Computed values

formula  space group  system  functional  volume [Å³ per atom]  measured
Li₃GdI₆  No. 12  -  r2SCAN  34.8  -
FeCrO(PO4)  Pnma  -  r2SCAN+U  10.9  -
NaHf₃SnB₅  No. 164  -  r2SCAN  13.4  -
Ba₂ZnN₂  No. 139  -  r2SCAN  22.5  volume = 22.51 Å³/atom (diffraction)
NaSrBi₂Se₄  No. 119  -  r2SCAN+rVV10  27.9  -
HfNi4Cu  R3m  -  r2SCAN  12.2  -
CsPt₄Ge₄  No. 87  -  r2SCAN  20.6  -
Ti₃Ir₂AlB₄  No. 194  -  r2SCAN  11.1  -
ScCo₂Sb  No. 225  -  r2SCAN  14.8  -
ordered Ga₁.₁₂₅Al₀.₈₇₅O₃  No. 1  -  r2SCAN  9.7  -
K₂HgTe  No. 225  -  r2SCAN+rVV10  34.4  -
Cu₇GaAl₆O₁₄  No. 176  -  r2SCAN  10.0  -
NiIr3Si3As  R3  no spin  r2SCAN  13.6  -
MoPt₃  No. 139  -  r2SCAN  15.2  -
cubic double perovskite Sr₂AlTaO₆  -  -  PBEsol  11.7  -
La2Tm3Ru2  P-1  -  PBEsol  25.5  -